First-principles data

[DFT (PBE)] Sr2ZrHfO6 [P4/mbm] (remark: doubtful: it includes the strain energy of another functional's geometry): energy difference ΔE with respect to the I4/m ordered configuration = 0.051 meV/atom
[DFT (PBEsol)] Ti2LaNaO6 [P4/mmm]: theoretical min. direct gap = 2.131 eV
[MACE-MPA-0+D3(BJ) (machine-learned potential)] hexagonal GaInO3: cell volume per atom = 11.8 Å^3/atom; vs experimental value: volume 11.42 Å³/atom (diffraction)
[r2SCAN meta-GGA] ordered Ge0.5SiSn0.5C [Imm2], P = 3 GPa: theoretical Eg = 0.00 eV
[DFT (PBE)] ordered Cd0.5Zn0.5Se0.5Te0.5 [P3m1]: cell volume per atom = 29.7 Å^3/atom
[HSE06@PBE] GeS2, freestanding sheet: theoretical min. direct gap = 2.829 eV
[PBE+D3(BJ)] V2WNbS8 [P-6m2], spin-polarized, FM: net spin moment = 0.15 μB/atom
[r2SCAN+rVV10] MoZrS4 [P-6m2], constrained to the ZrMoSe4 lattice (remark: doubtful): density of states N(E) averaged over approximately EF ± 0.2 eV = 0.191 states/eV per atom
[rev-vdW-DF2] PbSi2C2Sn [P3m1], -1.5% equibiaxial strain in (0001): εzz (z normal to the (0001) plane) = 0.175 %
[DFT-LDA] K2SeO [P63mc]: ΔHf = -1.13 eV per atom
[DFT (PBE)] SnSi9 [R3m], +0.75% shear strain between [11-20] and [0001]: mean nearest-neighbour (NN) spacing = 2.382 Å, min. Si–1NN distance = 2.349 Å, distance from silicon to the furthest atom in its first coordination sphere = 2.612 Å
[AM05] cristobalite-type BAsO4 [I-4]: second-order elastic constant C33 = 103.8 GPa, second-order elastic constant C44 = 50.09 GPa, ν (Hill average) = 0.205, polycrystalline P-wave velocity = 5.461 km s⁻¹, polycrystalline transverse sound velocity = 3.326 km s⁻¹, Debye temperature derived from elastic moduli = 485.6 K
[r2SCAN meta-GGA] FeMnY2O6 [P-6m2] (remark: not the ground state): net spin moment = 0.89 μB/atom
[rSCAN] Ru, +1.5% equibiaxial strain in (10-10): density of states N(E) averaged over approximately EF ± 0.2 eV = 0.816 states/eV per atom, mean magnitude of the group velocity on the Fermi surface = 6.495 10⁵ m/s
[DFT (PBEsol)] Ni4PdMnFe2 [Pmmm] (remark: not the ground state): density of states N(E) averaged over approximately EF ± 0.2 eV = 0.890 states/eV per atom, spin polarization P close to the Fermi level = -58.70 %, largest atomic spin magnetic moment = 3.204 Bohr magnetons
[DFT-LDA] MgAgP [P-62m]: cell volume per atom = 16.8 Å^3/atom
[DFT (PBEsol)] CuTi [P-6m2], -2.4% equibiaxial strain in (0001): cell volume per atom = 13.4 Å^3/atom; vs experimental value: unstrained CuTi (P4/mmm): volume 14.08 Å³/atom (diffraction)
[r2SCAN+rVV10] TiSe [P63/mmc], +1.2% equibiaxial strain in (0001): density of states N(E) averaged over approximately EF ± 0.2 eV = 0.685 states/eV per atom, energy difference ΔE with respect to the unstrained lattice = 2.697 meV/atom, mean in-plane stress σ∥ (positive = tensile) = 2.043 GPa
[r2SCAN meta-GGA] Cu3K3As2 [R-3m], -1.5% equibiaxial strain in (0001): harmonic mean of the directional hole effective masses = 0.768 mₑ, energy difference ΔE with respect to the unstrained lattice = 1.877 meV/atom, mean in-plane stress σ∥ (positive = tensile) = -0.744 GPa
[PBE+D3(BJ)] rock-salt CdS [Fm-3m], initially in the B1 phase: ρ = 5.992 g cm⁻³, mean nearest-neighbour (NN) spacing = 2.715 Å, a-axis lattice constant = 5.430 Å, minimum Cd–neighbor distance d_min = 2.715 Å; vs experimental value: a = 5.464 Å (powder); CdS (wurtzite, P63mc): density 4.8261 g/cm³ (298 K, X-ray density)
[HSE06@PBE] GeSi2N4 [Pm], +1.5% uniaxial strain along [010]: theoretical Eg = 4.81 eV
[DFT (PBEsol)] Ni3Cu4 [C2/m], +0.5% uniaxial strain along [010]: distance from nickel to the furthest atom in its first coordination sphere = 2.508 Å, average strain perpendicular to the loading direction = -0.165 %
[DFT (PBE)] NiCrAs [P-62m]: density of states N(E) averaged over approximately EF ± 0.2 eV = 0.531 states/eV per atom, spin polarization P close to the Fermi level = 49.87 %, largest atomic spin magnetic moment = 2.585 Bohr magnetons; vs experimental value: ordered moment 1.25 μB (powder, for Cr, neutron diffraction)
[PBEsol+D3(BJ)] ordered In1.5Ga0.5S3 [R3]: average electron effective mass = 0.06 mₑ